Calculated properties

With GFN1-xTB (tight binding), we obtain for In₃P₂As (#156) an atomic volume of 27.0 Å^3/atom.
With PET-OMat-S+D3(BJ) (machine-learned potential), we obtain for ordered Cd₀.₅Zn₀.₅O (#156) (under 20 GPa pressure) (remark: without LO-TO splitting) a highest optical phonon frequency at Γ of 658 cm-1.
With DFT-PBEsol, we obtain for Ruddlesden–Popper Na₂La₂Ti₃O₁₀ (+1.5% (001) biaxial strain) an atomic volume of 12.5 Å^3/atom. Measurements on unstrained Na2La2Ti3O10 (I4/mmm) find a volume of 12.36 Å³/atom (diffraction).
With non-SCC DFTB+LJ (tight binding), we obtain for a 2D sheet of MoS₂ (remark: without LO-TO splitting) a highest optical phonon frequency at Γ of 727 cm-1.